Calculated properties

When Ga3Al5P8 [R3m] is calculated with HSE06, the computed maximum bandgap in the neighbourhood of the Fermi energy is 2.239 eV and the computed E$_{LUMO}$ − E$_{HOMO}$ is 2.239 eV.

We ran EV93 on a H dopant on an O site ($\mathrm{H_{O}}$) (2-fold site) in palmierite-type Sr$_{3}$V$_{2}$O$_{8}$ (1/16 substitution) (remark: doubtful: the cell's symmetry or starting geometry may have kept it from a lower structure) and found that its computed maximum bandgap in the neighbourhood of the Fermi energy is 3.243 eV and its computed E$_{LUMO}$ − E$_{HOMO}$ is 0.000 eV. When undoped Sr3V2O8 (R-3m) is measured, the band gap is 3.45 eV (powder, 295 K, UV-visible diffuse reflectance).